When Ga2AlP3 in Cm (at 1 GPa) is calculated with DFT-r2SCAN, the lattice constant a is 14.27 Å, the lattice constant b is 3.835 Å, the lattice constant c is 9.167 Å, the density is 3.570 g/cm³, the mean distance to the nearest neighbour is 2.351 Å and the shortest distance from P to its first shell of neighbours is 2.349 Å.
When CaSc₂Pt₃ in No. 123 is calculated with DFT-r2SCAN, the lattice constant a is 3.322 Å, the lattice constant c is 10.29 Å, the density is 10.46 g/cm³ and the mean distance to the nearest neighbour is 2.837 Å.
We ran DFT-r2SCAN on CoAgAl₂ in No. 225 (external pressure of 7.5 GPa) and found that its lattice constant a is 5.921 Å, its density is 7.063 g/cm³, its mean distance to the nearest neighbour is 2.564 Å, its shortest distance from Al to its first shell of neighbours is 2.564 Å, its longest distance from Al to its first shell of neighbours is 2.564 Å and its change in volume is -4.418 %.
When Ti₄NiAg in No. 123 (+1% biaxial strain parallel to (110)) is calculated with DFT-r2SCAN, the lattice constant a is 2.968 Å, the lattice constant c is 10.84 Å, the density is 6.229 g/cm³, the mean distance to the nearest neighbour is 2.703 Å, the shortest distance from Ti to its first shell of neighbours is 2.587 Å and the longest distance from Ti to its first shell of neighbours is 3.090 Å.
When Y₃Ni₂Ag₃ in No. 189 (+1% biaxial strain parallel to (0001)) is calculated with DFT-r2SCAN, the lattice constant a is 7.256 Å, the lattice constant c is 3.593 Å, the density is 7.173 g/cm³, the mean distance to the nearest neighbour is 2.838 Å, the shortest distance from Ni to its first shell of neighbours is 2.827 Å and the longest distance from Ni to its first shell of neighbours is 2.858 Å.
We ran r2SCAN+rVV10 on RuC4O4 in Ibam and found that its lattice constant a is 6.726 Å, its lattice constant b is 13.88 Å, its lattice constant c is 5.718 Å, its density is 2.651 g/cm³ and its mean distance to the nearest neighbour is 1.238 Å. In the lab, it shows a = 7.06 Å (295 K, powder X-ray diffraction, on the paper's own axes).
When Sr4Ru2CoNiSi4 in P1 is calculated with DFT-r2SCAN, the lattice constant a is 8.094 Å, the lattice constant b is 8.096 Å, the density is 4.482 g/cm³, the mean distance to the nearest neighbour is 2.601 Å, the shortest distance from Si to its first shell of neighbours is 2.247 Å and the longest distance from Si to its first shell of neighbours is 2.379 Å.
When Ba₂OTe in No. 129 is calculated with DFT-HSE06, the lattice constant a is 5.059 Å, the lattice constant c is 10.04 Å, the density is 5.405 g/cm³ and the mean distance to the nearest neighbour is 2.786 Å. As measured, it has a = 5.034, c = 9.944 Å (single crystal, 200 K, single-crystal X-ray diffraction).